Computed values

CuMnF4 (P2/c) by r²SCAN+U → formation energy -2.38 eV per atom
AgGaSeS (P2_1/c) by PBE → formation energy -0.40 eV per atom
MnPdO4 (I4_1md) by r2SCAN → formation energy -1.20 eV per atom
Tl3MoCl5 (Cmcm) by r²SCAN+U+rVV10 → formation energy -1.07 eV per atom
TiVMo (I4mm) by PBE → formation energy -0.06 eV per atom
NaY2NbO6 (R3) by r²SCANh → formation energy -3.27 eV per atom
orthorhombic perovskite BaTiO3 by r²SCAN+rVV10 → formation energy -3.49 eV per atom [expt.: BaTiO3 (P4mm): formation enthalpy -1659.8 kJ/mol (298 K)]
ilmenite NaNbO3 by r²SCAN+rVV10 → formation energy -2.77 eV per atom [expt.: NaNbO3 (orthorhombic, Pbcm): formation enthalpy -1287 kJ/mol, or -2.668 eV/atom (298 K)]
PbCdInF7 (Cm) by HSE06 → formation energy -2.44 eV per atom
Li10Ag2O7 (I-4m2) by r2SCAN → formation energy -1.58 eV per atom
Mn3FeBeB3 (Pm) by r2SCAN → formation energy -0.34 eV per atom
chalcopyrite TlAgTe2 by r2SCAN → formation energy -0.17 eV per atom [expt.: TlAgTe2 (I-4m2): formation enthalpy -71.51 kJ/mol (298 K, EMF)]